Within r2SCAN+U and HSE06, NaFe(SeO3)2 (space group Pnma) (remark: has imaginary modes) is found to have an electronic permittivity of 3.62, a refractive index of 1.90, a birefringence of 0.144, a reflectance below the gap of 0.097, an electronic polarisability of 14.9 Å³ per formula unit and a highest polar longitudinal frequency of 872 cm-1.

Co2AlSi2 (space group P-3m1) was studied in r2SCAN meta-GGA, where its thermal expansion at 300 K (a) equals 12.0 ppm/K, its thermal expansion at 300 K (b) equals 12.0 ppm/K and its thermal expansion at 300 K (c) equals 3.8 ppm/K.

Within HSE06 with spin–orbit coupling, valence-band holes in Sr2GeF8 (space group C2/m) is found to have a highest power factor over relaxation time (300 K) of 16 ×10¹⁰ W/(m K² s), a highest power factor over relaxation time (600 K) of 16 ×10¹⁰ W/(m K² s) and a highest power factor over relaxation time (900 K) of 17 ×10¹⁰ W/(m K² s).

Within r2SCAN with spin–orbit coupling, mobile electrons in Cs2MgFe(CN)6 (space group Fm-3m) is found to have a Seebeck coefficient at 900 K (doping 1e+18 per cm³) of -868 μV/K, a Seebeck coefficient at 900 K (doping 1e+19 per cm³) of -670 μV/K, a Seebeck coefficient at 900 K (doping 1e+20 per cm³) of -472 μV/K and a Seebeck coefficient at 900 K (doping 1e+21 per cm³) of -276 μV/K.

Experiment gives CsGdZnTe3 (Cmcm) a volume of 35.98 Å³/atom (153 K, diffraction). Within r2SCAN+rVV10, CsGdZnTe3 (space group Cmcm) is found to have a volume of 36.0 Å³/atom.

Within HSE06 with spin–orbit coupling, HfS2 (space group Fd-3m) is found to have a undoped conductivity over relaxation time (900 K) of 0.0017 ×10¹⁸ per Ω m s.

Within r2SCAN with spin–orbit coupling, valence-band holes in C4H18Cl6Hg3N2O2S2 (space group P-1) (remark: The holes are so heavy that they may hop rather than move in bands, which the calculation assumes) is found to have a Seebeck coefficient at 900 K (doping 1e+18 per cm³) of 787 μV/K, a Seebeck coefficient at 900 K (doping 1e+19 per cm³) of 588 μV/K, a Seebeck coefficient at 900 K (doping 1e+20 per cm³) of 390 μV/K and a Seebeck coefficient at 900 K (doping 1e+21 per cm³) of 192 μV/K.

Ho3Au3Sb4 (space group I-43d) (300 K) was studied in r2SCAN meta-GGA, where its lattice thermal conductivity equals 1.2 W/(m K), its isotopically pure lattice thermal conductivity equals 1.3 W/(m K), its lattice thermal conductivity in 100 nm grains equals 0.82 W/(m K), its lattice thermal diffusivity equals 0.74 mm²/s, its isochoric heat capacity equals 1.69 MJ/(m³ K) and its heat capacity weighted anharmonic linewidth percent of frequency equals 1.7.